MnBr (C2/m) / r²SCAN+U+rVV10 / computed minimum vertical gap between the valence and conduction bands 0.76 eV
Rb2LaIO6 (No. 225) / PBE / heat of formation -1.63 eV/atom
Ca2TiO4 (No. 70) / HSE06 / computed minimum vertical gap between the valence and conduction bands 5.36 eV
CsCu2As (No. 227) / HSEsol / computed minimum vertical gap between the valence and conduction bands 2.23 eV / mass per unit volume 4.06 g/cm3 / energy relative to the most stable decomposition products 168 meV per atom
BeSiO3 (Ibam) / a fit to the RPA's screening (on r²SCAN's bands) / range-separation parameter 1.42 Å⁻¹
YFe2O6 (P-31m) / r²SCAN+U / volume per atom 11.4 Å3/atom
Ti2VIn (No. 131) / PBE / largest local moment 1.35 Bohr magnetons / net magnetization 0.00 T / absolute spin polarisation at the Fermi level 0.0 % / E(lowest non-FM order) − E(FM) -65 meV per magnetic atom
Ba2TiPoO6 (No. 146) / HSE06 / computed band gap E_g 3.06 eV
BaTa2Se4 (No. 25) / r²SCAN+rVV10 / heat of formation -1.31 eV/atom
CsCuH2 (No. 140) / r2SCAN / heat of formation -0.07 eV/atom
Cs3KO2 (No. 166) / r2SCAN / net magnetization 0.00 μ_B/atom
Mn2Ga2Se5 (P-3m1) / r²SCAN+rVV10 / volume per atom 22.9 Å3/atom
AuPS4 (C2/c) / HSE06 / computed minimum vertical gap between the valence and conduction bands 2.48 eV
PuMnH8 (Fm-3m) / r2SCAN / mass per unit volume 7.72 g/cm3 / E_coh per atom 2.57 eV/atom / electronic DOS g(E_F) 0.373 per eV per atom
TaBO4 (I41/amd) / DD-r²SCANH with spin-orbit coupling / computed band gap E_g 5.98 eV
UO3 (uranium trioxide) (No. 223) / r²SCAN+U (remark: the magnetic order is undecided) / largest local moment 0.98 Bohr magnetons / net magnetization 0.00 T / absolute spin polarisation at the Fermi level 0.0 % / E(lowest non-FM order) − E(FM) -4 meV per magnetic atom
Pb2BeF6 (No. 15) / HSE06 / heat of formation -2.75 eV/atom
post-perovskite Mn2O3 (Cmcm) / r²SCAN+U / heat of formation -1.91 eV/atom; vs measured: Mn2O3 (phase not stated): formation enthalpy -971 kJ/mol (298 K)
NiMn2Cl6 (No. 12) / r²SCAN+U / volume per atom 21.7 Å3/atom
Ca2Mn3O8 (No. 12), transition: Curie / r²SCAN+U fit to orders / paramagnetic Curie temperature θ_p by total-energy mapping of magnetic orders 32 K / magnon bandwidth from energy mapping 13 meV / spin-wave stiffness constant from a fit to the energies of magnetic configurations 4 meV Å²; vs measured: Curie-Weiss temperature -150.5 K (by magnetic susceptibility, on a polycrystal)
rock-salt mercury telluride (No. 225) / r²SCAN+D4 / mass per unit volume 9.80 g/cm3 / energy relative to the most stable decomposition products 122 meV per atom / electronic DOS g(E_F) 0.61 per eV per atom; vs measured: HgTe (F-43m): density 8.079 g/cm³ (single crystal, 290 K)
BaCaTiO4 (Cmcm) / HSE06 / computed minimum vertical gap between the valence and conduction bands 5.38 eV
CaFe2F6 (No. 162) / r2SCAN / net magnetization 0.00 μ_B/atom
Sr2TcO4 (No. 139) / r²SCAN linear response, mean field / T_N^MFA (linear response) 1060 K